Simulation summary

crystal & symmetry & case & theory & remark & calculated band gap [eV] & lab value \\
\hline
potassium mercury tin selenide (K2HgSnSe4) & I-42m & 4 GPa & LC-ωPBE & - & 7.0 & K2HgSnSe4 (tetragonal) at ambient pressure: band gap = 2.01 eV \\
wurtzite magnesium selenide & - & +2.25% uniaxial deformation along [1-100], cell otherwise fixed & DFT-PBEsol & - & 2.4 & unstrained MgSe (zinc blende, F-43m): band gap = 4.05 eV (300 K) \\
intermetallic SrMg2PtGa & I4mm & - & DFT (r2SCAN) & - & 0.0 & - \\
KSbSe2 & R-3m & - & DFT-PBEsol & - & 0.6 & - \\
calcium telluride & Pm-3m & 1.5 GPa & r²SCAN+rVV10 & doubtful: the gap is so narrow that the bands may be crossed or inverted & 0.1 & CaTe (Fm-3m) at ambient pressure: optical gap = 4.1 eV \\
YAlGa & P-6m2 & on the lattice of YAlSi & hybrid DFT (HSE06) & - & 0.0 & - \\
ordered Mg0.75Zn0.25O & Pmmm & - & mBJ & - & 4.8 & - \\
PbGeTe4 & I422 & - & hybrid DFT (HSE06) & - & 0.0 & - \\
CsHgBrCl2 & P21/m & - & LAK & - & 3.4 & - \\
MgBe2P2 & P-3m1 & - & DFT-PBEsol & - & 0.6 & - \\
CuNiGe3O8 & Cm & biaxially strained by -2.25% in the (100) plane, cell otherwise fixed & BEEF-vdW & - & 0.0 & - \\
SnGeBi2Te5 & R3m & - & r²SCAN+rVV10 & - & 0.3 & - \\